DFT results

- Al9NiRu2Ti4 (P4mm, No. 99), +2% uniaxial strain along [001]: PET-OMat-S (machine-learned potential) V/N 15.1 Å³ per atom
- SnIn2Ni4Ca (R-3m, No. 166): GGA-PBEsol bulk elastic modulus 49 GPa
- Al2SnGeP4 (Amm2, No. 38), Amm2 order with 100% unlike pairs: GGA-PBEsol E_f -0.17 eV per atom
- C3H12GaN (R3m), at 6 GPa: HSE06+D3 theoretical direct band gap 6.906 eV
- SnIn2MgN4 (I-42m, No. 121): r²SCAN electron effective mass 0.09 m₀
- Zn6HgS7 (R3m, No. 160): PET-MAD-S 1.6 (machine-learned potential) V/N 20.4 Å³ per atom
- PN2F5 (Immm, No. 71): r²SCAN+D3(BJ) (remark: doubtful: two programs disagree under rev-vdW-DF2) E_f -1.98 eV per atom
- Xe (xenon) (Fm-3m, No. 225), at 4 GPa: r²SCAN+rVV10 reciprocal of the direction-averaged inverse hole effective mass 0.790 m₀
- Mg3SSe2 (P3m1, No. 156): HSE theoretical band gap 3.66 eV
- BaVO2H (P4/mmm), on the lattice of SrVO2H: r²SCAN magnetic moment 0.00 Bohr magnetons per atom
- Au4Ag2In3 (C2/m): HSE theoretical band gap 0.00 eV
- AcCsS2 (P6_3/mmc, No. 194): SevenNet-l3i5 (machine-learned potential) V/N 35.6 Å³ per atom
- CoMg4STe4 (I-4, No. 82): PET-OMat-S (machine-learned potential) Hill-averaged shear modulus GH 14.81 GPa, Young's modulus (Voigt–Reuss–Hill average) 39.56 GPa, second-order elastic constant C11 56.28 GPa, second-order elastic constant C12 30.50 GPa, second-order elastic constant C13 33.87 GPa, second-order elastic constant C33 52.64 GPa
- ZnTa2O6 (zinc tantalate) (C2, No. 5), -2.4% biaxial strain in the (001) plane: r²SCAN strain energy 11.79 meV/atom, half-trace of the in-plane stress tensor (compression negative) -5.903 GPa
- GeSe (germanium selenide) (P6_3mc, No. 186): TM theoretical band gap 0.71 eV [experiment: GeSe (Pnma): band gap 1.0 eV (single crystal, optical absorption)]
- Gd3O (P6_322, No. 182): r²SCAN+SOC magnetic moment 5.96 Bohr magnetons per atom